Simulation summary

Calculations on MoWSe4 in P-6m2 with DFT (LDA) yield a formation energy of -0.67 eV per atom. With r²SCAN+D3(BJ), we obtain for ZrGeTe4 in Cmc21 (-3.6% uniaxial strain along [001]) an energy relative to the unstrained cell of 8.598 meV/atom and a uniaxial stress, positive in tension of -2.543 GPa. Calculations on arsenic(V) fluoride in No. 194 with r²SCAN+D3(BJ) (remark: doubtful) yield a hole mass (harmonic mean over directions) of 8.432 m_e. With DFT-PBE, we obtain for Pb6SeTe5 in C2/m a shortest distance from Te to its first shell of neighbours of 3.252 Å and a longest distance from Te to its first shell of neighbours of 3.295 Å. With SevenNet-0 (machine-learned potential), we obtain for Sr2SbNbO6 in No. 25 a volume of 16.6 Å³ per atom. With DFT-PBEsol, we obtain for cobalt monoboride in No. 62 (+1% uniaxial strain along [100]) a longest distance from Co to its first shell of neighbours of 2.128 Å and a mean transverse strain of -0.313 %. Calculations on beta-Sn3N4 in P63/m with PET-OMat-S (machine-learned potential) yield a volume of 17.1 Å³ per atom. Calculations on LiSbTe2 in No. 123 with DFT-PBEsol yield an energy relative to the R-3m order of 51.99 meV/atom. Calculations on Al2Cu3Pt3 in No. 166 with DFT-PBE yield a volume of 14.0 Å³ per atom. Calculations on Cu3Au-type Pt3Mn (spins alternating (110) planes) with DFT-PBEsol yield a magnetic moment of 0.00 μB per atom. Experiment gives Pt3Mn (Pm-3m) a saturation moment per atom of 1.01 μB. With DFT-PBE, we obtain for CsNiCl3-type cesium cadmium tribromide (remark: doubtful) a hole mass (harmonic mean over directions) of 0.953 m_e. With DFT-PBEsol, we obtain for AlCoRuNb in No. 99 (-2.4% biaxial strain in the (001) plane) a density of states within about 0.2 eV of the Fermi level of 0.879 states/eV per atom, a mean Fermi velocity of 2.648 10⁵ m/s and a mean in-plane stress, positive in tension of -5.825 GPa.